Computed values

TaVO5 (space group P2/m), biaxial ε∥ = +3%, (001) plane / DFT (PBEsol) (remark: doubtful) / electron effective mass: 1.33 m_e
Mg3ZnO4 (space group Pm-3m), under +0.75% shear between [001] and [110] / DFT (PBEsol) (remark: doubtful) / hole mass (harmonic mean over directions): 0.941 m_e
NbZr2TiSi8 (space group Amm2) / LAK (remark: doubtful: it includes the strain energy of another functional's geometry) / formation energy: -0.44 eV/atom
alpha-Ti (space group P63/mmc), biaxial ε∥ = +1.6%, (0001) plane / DFT-LDA / volume: 16.5 Å³/atom [measured: unstrained Ti (P63/mmc): volume 17.66 Å³/atom (diffraction)]
Mg2SiO4 (space group Fd-3m), [110] axis strained uniaxially by -0.8% / DFT (PBEsol) / static dielectric constant: 7.7 [measured: unstrained Mg2SiO4 (forsterite, Pnma): static permittivity 6 (at 1 MHz, substrate ceramic)]
Cr2PbGeI2, free-standing 2D crystal / DFT (PBEsol) (remark: doubtful) / density of states within about 0.2 eV of the Fermi level: 0.416 states/eV per atom / spin polarisation near the Fermi level: 67.33 %
TaMo (space group Cmmm) / DFT-LDA / density of states within about 0.2 eV of the Fermi level: 0.698 states/eV per atom / mean Fermi velocity: 6.736 10⁵ m/s
Al2PAs (space group P-4m2) / MACE-MPA-0+D3(BJ) (machine-learned potential) / volume: 21.4 Å³/atom